Calculated properties

- Co-Ir-Zn-Ga compound CoIrZnGa (space group F-43m, cubic): r2SCAN meta-GGA ωp 5.17 eV, Fermi-surface rms average of vF 7.70 ×10⁵ m/s, ρ0 × λ 14.4 ×10⁻¹⁶ Ω m²
- B3 Ba2 O9 Sc1 Zn1 (space group P-1, triclinic): r²SCAN shifted to the HSE06 gap index of refraction at 34° to the a-axis for a wavelength of 589 nm 1.74, refractive index at 589 nm for light polarized along c 1.79, index of refraction at 55° to the b-axis for a wavelength of 589 nm 1.80
- Rh-Au-Bi compound RhAuBi6 (space group C2/m, monoclinic): r²SCAN+rVV10 Rh–Bi nearest-neighbor distance 2.71 Å, Au–Bi nearest-neighbor distance 2.83 Å
- C5H6ClN3O (space group P21/c): r²SCAN+rVV10 atomic volume 10.0 Å3/atom [experiment: volume 10.41 Å³/atom (100 K, diffraction)]